First-principles data

Formula	Space group	Case	Functional	E_f [eV/atom]	experiment
VCr3Ga2C2	P3m1	without spin polarization	r²SCAN	-0.15	-
Sr16Cu7CoO28	P1	-	r2SCAN+U	-2.24	-
In5SnSb3Te	P1	-	HSE06	-0.22	-
RhO2	P42/mnm	-	r²SCAN	-0.96	formation enthalpy -245 kJ/mol, or -0.846 eV per atom (extrapolated from measurements at 850 to 1,050 K, at 298 K, from a solid-state electrochemical cell's emf)
Pt4Te3Cl4	P-1	-	HSE06+D3	-0.44	-
TaRh5Ga4	P4/mmm	-	r²SCAN	-0.71	-
EuIrGa3	Pm-3m	-	r²SCAN	-0.62	-
Fe2Co2Al	I4/mmm	-	r²SCAN	-0.29	-
Ca2AgSbO6	P21/c	-	r²SCAN	-1.97	-
hcp Sc	P63/mmc	without spin polarization	r2SCAN+rVV10	0.04	-
NbPd2Te3	P21/m	-	vdW-DF-cx	-0.41	-
Sc3Zr4N8	C2/m	-	r2SCANh	-1.92	-
Cu3MgFe2O8	R-3m	-	r2SCAN+U	-1.34	-
Cu2GaAlTe4	I-4	-	r²SCAN	-0.39	-
LiPd72Si23	P1	-	r²SCAN	-0.59	-
ScHfN2	R-3m	-	r²SCAN	-2.13	-